First-principles data

r2SCAN, from the Fermi surface gives vanadium cobalt boride (VCoB2) (space group Pnma, orthorhombic) a mean plasma energy ħω_p of 2.09 eV.
r2SCAN+rVV10 gives lithium niobium oxide (Li5NbO5) (space group C2/m, monoclinic) a magnetic moment of 0.0 Bohr magnetons per atom.
r2SCAN predicts that magnesium technetium arsenide (MgTcAs) (space group P4/nmm, tetragonal) (remark: the magnetic order is undecided) has a highest magnetic moment on any atom of 0.20 μB, a magnetic polarization J of 0.05 T, an absolute spin polarisation at the Fermi level of 4 % and an energy of the lowest non-ferromagnetic order relative to the ferromagnetic state of 0.0 meV per magnetic atom.
r2SCAN gives YHSe (space group P63/mmc, hexagonal) (temperature: 300, carriers: holes, doping: 19) a deformation potential E_def of the valence band of 1.1 eV, an AMSET input high-frequency relative permittivity of 7.6, an ε_s (AMSET input) of 15.4, a ħω_po of 38 meV and a P-wave modulus M as provided to AMSET of 175 GPa.
r2SCAN+rVV10 gives CsCuO (space group Cmcm) a static dielectric constant κ of 9.
r2SCAN gives Li2CaSiO4 (space group I-42m) an incompressibility of 103 GPa.
Boltzmann equation in r2SCAN+rVV10 gives cesium iodide (CsI3) (space group Pnma, orthorhombic) (temperature: 300) a lattice thermal conductivity (κ_xx + κ_yy + κ_zz)/3 at room temperature (r2SCAN, BTE) of 0.23 W/mK.
r2SCAN+rVV10 predicts that rhodium bromide (RhBr3) (space group C2/m, monoclinic) has a magnetic moment of 0.0 Bohr magnetons per atom.
linear response in r2SCAN predicts that the Zr-Cd-Al compound Zr3CdAl (space group Cmmm, orthorhombic) has a λ_ep of 0.79.
PBEsol predicts that titanium tantalum boride (TiTaB4) (space group P6/mmm, hexagonal) has a ρ_ph(300 K) along the most conductive axis of 5.07 uOhm cm, a ratio of the largest to the smallest principal resistivity of 1.01, a phonon contribution to the electrical resistivity at 77 K (Ziman formula) of 0.33 uOhm cm, a temperature coefficient of resistivity (TCR) due to electron-phonon scattering at room temperature of 0.50 % per K, a Drude transport lifetime τ_tr at room temperature of 19.5 fs and a Drude plasma frequency ω_p from PBEsol of 7.03 eV.
r2SCAN, harmonic predicts that rhodium antimonide (Rh2Sb) (space group Pnma, orthorhombic) (element: Sb) has a r2SCAN rms vibrational amplitude of Sb per Cartesian direction at 298 K of 0.074 angstrom.
r2SCAN predicts that Li3TlTiSe4 (space group P-43m) (temperature: 600, doping: 21) has a m*_cond (n-type, n = 10²¹ cm⁻³, T = 600 K) of 2.20 m₀, an electron complexity factor at 600 K and n = 10²¹ cm⁻³ of 1.2, a best-axis power factor S²σ at optimal electron doping at 600 K for a relaxation time of 10 fs of 23.2 μW/(cm K²), a conductivity effective mass m*_c at 600 K for a hole concentration of 10²¹ cm⁻³ of 3.20 m₀, a N_v*K* at 600 K for a hole density of 10²¹ cm⁻³ of 1.5 and a maximum p-type power factor along the best axis at 600 K (τ = 10 fs) of 29.2 μW/(cm K²).
HSE06 predicts that KSnCl3 (space group R3c) has a computed lowest direct bandgap of 2.86 eV.
r2SCAN predicts that calcium gallium niobium oxide (Ca2GaNbO6) (space group R3, rhombohedral) has a theoretical density of 4.86 g cm⁻³, an E_hull (compound itself excluded from the hull) of 4 meV atom⁻¹ and a cohesive energy per atom of 6.00 eV per atom.
r2SCAN gives molybdenum cobalt phosphide (Mo2CoP3) (space group P63/mmc, hexagonal) a cell volume per atom of 14 Å^3/atom.
r2SCAN predicts that carobbiite (KF) has a theoretical density of 2.57 g cm⁻³, an E_hull (compound itself excluded from the hull) of -549 meV atom⁻¹ and a cohesive energy per atom of 3.79 eV per atom. Measurements on it find a density of 2.48 g/cm³ (NaCl type, 293 K) and a cohesive energy of 731 kJ/mol (heats of formation).
r2SCAN gives beryllium zirconium nitride (BeZr3N4) (space group R3m, rhombohedral) a cell volume per atom of 11 Å^3/atom.
r2SCAN+D4 predicts that Ge2I3Cl (space group P3m1, trigonal) has a magnetic moment of 0.0 Bohr magnetons per atom.
r2SCAN gives rhodium fluoride (RhF3) (space group R-3c, rhombohedral) an E_form of -1.8 eV per atom. Experiment gives RhF3 (R-3c) a formation enthalpy of -143.6 kcal/mol (298 K).
r2SCAN+rVV10 gives the Li-Ti-Ni-Ga compound LiTiNiGa (space group F-43m, cubic) a computed E_gap of 0.9 eV.
HSE06 predicts that MgPdF6 (space group R-3) has a computed E_gap of 4.2 eV.
r2SCAN predicts that lithium tin phosphide (LiSnP) (space group R-3m, rhombohedral) (remark: without LO-TO splitting) has a highest optical phonon frequency at Γ of 323 cm⁻¹.
r2SCAN predicts that wolframite-type MgMoO4 has a cell volume per atom of 11 Å^3/atom. When MgMoO4 (C2/m) is measured, the volume is 13.23 Å³/atom (293 K, diffraction).
r2SCAN+rVV10, from the Fermi surface gives ZrTe3 (space group P21/m) a mean plasma energy ħω_p of 3.33 eV.
r2SCAN gives TiVB2P (space group P3m1, trigonal) a theoretical density of 4.84 g cm⁻³, an E_hull (compound itself excluded from the hull) of 46 meV atom⁻¹, a cohesive energy per atom of 6.02 eV per atom and an electronic DOS g(E_F) of 0.18 per eV per atom.
r2SCAN, averaged at 300 K gives sodium copper oxide (NaCuO) (space group Cmme, orthorhombic) a direction-averaged hole mass of 0.984 m₀.
r2SCAN gives rubidium gold cadmium arsenide (RbAuCd4As2) (space group R-3m, rhombohedral) a cell volume per atom of 27 Å^3/atom.
r2SCAN gives the Li-Cd-Zn compound LiCdZn (space group P3m1, trigonal) an E_form of -0.1 eV per atom.
r2SCAN+D4 gives LiCd2Br2Cl3 (space group P3m1, trigonal) a static dielectric constant κ of 8.
r2SCAN gives lithium magnesium gold germanide (LiMg3Au4Ge4) (space group P-43m, cubic) an intermediate-to-maximum principal plasma frequency ratio of 1.
HSE06 gives mercury aluminum oxide (HgAl2O4) (space group Fd-3m, cubic) a computed lowest direct bandgap of 2.92 eV.
r2SCAN predicts that ThFe5 (space group P6/mmm) has a highest magnetic moment on any atom of 2.69 μB, a magnetic polarization J of 1.47 T, an absolute spin polarisation at the Fermi level of 59 % and an energy of the lowest non-ferromagnetic order relative to the ferromagnetic state of 132.1 meV per magnetic atom.